We ran rigid-ion Morse (force field) on 2H-CuScO2 (space group P63/mmc) and found that its mean atomic volume is 12.7 Å^3/atom. In experiments on it, the volume is 12.79 Å³/atom (250 K, diffraction).
When SnGeTe₂ (space group Cm) is calculated with PBE, the mean atomic volume is 30.8 Å^3/atom.